Computed values

* AlYO$_{3}$ [P3m1], biaxially strained by +1% in the (0001) plane: PBE atomic volume 13 Å³ per atom [measured: unstrained AlYO3 (P63/mmc): volume 12.34 Å³/atom (diffraction)]
* ordered Ge$_{0.25}$Si$_{0.75}$ [Pm], biaxially strained by -1.5% in the (001) plane: GFN1-xTB (tight binding) atomic volume 22 Å³ per atom
* CoZrO$_{3}$ [R3c]: PBE calculated lowest direct band-gap energy E$_{dir}$ 0.415 eV
* YSc$_{5}$N$_{6}$ [Pmmm], biaxially strained by -1% in the (001) plane: PBEsol atomic volume 12 Å³ per atom